DFT results

1. Ge₃H, two-dimensional crystal, F substituted for the outermost H atoms: HSE06 theoretical Eg^dir 0.931 eV
2. silver chloride (AgCl), (001) thin film, approximately 11 Å thick, with Cu on the outermost Ag sites: PBEsol theoretical Eg^dir 0.919 eV
3. orthorhombic SnPbO₂ [Pmm2], two-dimensional crystal, 2L: rVV10 theoretical Eg^dir 1.545 eV
4. diamond cubic Si [Fd-3m]: LDA theoretical Eg^dir 2.517 eV [expt.: smallest direct gap = 3.4 eV (300 K)]
5. tetragonal AgLi₄Cl₅(100) [I4/mmm], slab thickness = 5.6 Å: HSE06 theoretical Eg^dir 2.769 eV
6. monoclinic BiSbTe₃ [C2/m]: HSE06 theoretical Eg^dir 0.276 eV
7. monoclinic sodium hydroxide(010) [P2₁/m], slab thickness = 6.7 Å: r²SCAN theoretical Eg^dir 3.346 eV
8. hexagonal Ge₃Si [P6₃mc]: HSE06@PBE theoretical Eg^dir 0.622 eV
9. monoclinic ZnCd₂SSe₂(010) [Cm], slab thickness = 4.2 Å: HSE06@PBE theoretical Eg^dir 2.981 eV
10. α-quartz silica [P3₁21]: LDA theoretical Eg^dir 6.059 eV [expt.: SiO2 (P42/mnm): optical gap = 8.75 eV (single crystal, 290 K, optical absorption threshold)]
11. monoclinic yttrium niobate (YNbO₄) [P2₁], (100) surface, slab thickness = 10.2 Å: PBE theoretical Eg^dir 2.710 eV [expt.: bulk YNbO4 (C2/c): band gap = 4.1 eV]
12. trigonal magnesium germanium nitride (MgGeN₂) [P3m1], (11-20) surface, slab thickness = 11.2 Å: SCAN theoretical Eg^dir 0.926 eV [expt.: MgGeN2 (Pna21): band gap = 4.28 eV (film, optical transmittance)]